Simulation summary

| Formula | Symmetry | System | Method | Remark | Result | experiment |
|---|---|---|---|---|---|---|
| Cd3ZnS3Te | P3m1 | neutral Te-on-S antisite (next to 4 Cd), 32-atom cell, from the pure elements | PET-OMAD-S (machine-learned potential) | - | formation energy E_f 0.84 eV | - |
| CaCu3O12Sn4 | Im-3 | neutral copper vacancy (V(Cu)), 40-site supercell, all Δμ = 0 relative to the elemental phases | HSE06 | doubtful: it includes the strain energy of another functional's geometry | formation energy E_f 4.96 eV | - |
| CaF2-type FeSi2 (110) surface | - | 7.6 Å thin film | TM | - | γ_surf 1.91 J/m² | - |
| BrF2K3 (100) surface | Immm | 6.4 Å thin film | WC | - | theoretical smallest valence-to-conduction band gap at the same k-point 3.501 eV | - |
| Al2Ga3N3Sb2 | Cm | - | PET-OMat-S (machine-learned potential) | - | formation energy -0.27 eV/atom | - |
| AsGa5P2Sb2 | C2 | neutral gallium on the antimony site (Ga(Sb)) (site 2 of 2), supercell size: 30 atoms | HSE06 | - | theoretical largest spacing between adjacent energy levels near the Fermi level 0.453 eV; theoretical energy gap between occupied and unoccupied states 0.000 eV | - |
| P4SeTe3Y4 | Cm | - | PBEsol | - | formation energy -1.25 eV/atom | - |
| W3RhB3 | Cmcm | C substituting for B (next to 2 B), 1 in 18 | r2SCAN | - | substitution energy E_sub 2.53 eV | - |
| CaMg2Pt | Pnma | neutral calcium on the platinum site (Ca(Pt)), 32-site supercell, all Δμ = 0 relative to the elemental phases | PBEsol | - | formation energy E_f 4.02 eV | - |
| Al2GaN4Y | Pm | lead-on-gallium substitution (Pb(Ga)), 1 in every 4 substituted | HSE06 | - | theoretical largest spacing between adjacent energy levels near the Fermi level 1.228 eV; theoretical energy gap between occupied and unoccupied states 0.736 eV; M_tot per cell 1 μ_B; maximum local spin moment 0.204 μ_B | - |
| RuCo6 | R-3 | (10-11) surface, 8.3 Å film | HSE06 | - | net magnetic moment μ 1.93 μ_B/atom | - |
| CaCuTe3Y (010) surface | P21/m | 6.3 Å thin film | HSE06 | - | theoretical smallest valence-to-conduction band gap at the same k-point 0.983 eV | - |
| Ga4V2Zr | I4/mmm | - | r2SCAN | - | cell length a 6.434 Å; c lattice constant 5.157 Å; mass density 7.342 g/cm^3; mean nearest-neighbor separation 2.579 Å; mean bond length at the V site for 10-fold coordination 2.643 Å | a = 6.462, c = 5.207 Å |
| NbS | P-3m1 | tin-on-niobium substitution (Sn(Nb)), 1 in every 18 substituted | PBEsol | - | density of states within about 0.4 eV of the Fermi energy 0.580 states/eV per atom | - |
| O5SeU | P21/m | 2D form, 1L | HSE06+D3(BJ) | - | theoretical energy gap 4.36 eV | - |
| FeMgSc2 (110) surface | P4/mmm | 6.6 Å thin film | r2SCAN | - | work function Φ 3.69 eV | - |
| GaNi4SbZr2 (10-10) surface | P-3m1 | 3.6 Å thin film | r2SCAN | - | density of states within about 0.2 eV of the Fermi energy 0.775 states/eV per atom | - |
| Co2Ga5Hf (100) surface | I4/mmm | 9.8 Å thin film | r2SCAN | - | γ_surf 1.63 J/m² | - |
| Pt2SnSr2 | C2/c | - | r2SCAN | - | V/N 25.1 Å^3/atom | - |
| FeInPd6 | P4/mmm | manganese-on-iron substitution (Mn(Fe)), 1 in every 4 substituted | PBEsol | - | substitution energy E_sub -0.48 eV | - |
| Cl16Cs6Ir3Na3O2 | P-1 | far configuration | HSE06 | - | theoretical largest spacing between adjacent energy levels near the Fermi level 2.141 eV; theoretical energy gap between occupied and unoccupied states 2.141 eV; M_tot per cell 2 μ_B; maximum local spin moment 0.545 μ_B; defect–defect interaction energy (negative if attractive) -0.050 eV | - |
| C5Nb2Ti3 | R-3m | neutral nitrogen at an interstitial site (N(i)), 40-site supercell, all Δμ = 0 relative to the elemental phases | MACE-MPA-0 (machine-learned potential) | - | formation energy E_f 2.33 eV | - |
| RhNbO4 | P2/c | (010) surface, 17.1 Å film | PBEsol | - | electron affinity χ 5.80 eV | - |
| RuRh6Pd | P4/mmm | neutral Rh-on-Pd antisite, 32-atom cell | PBEsol | - | density of states within about 0.4 eV of the Fermi energy 1.225 states/eV per atom | - |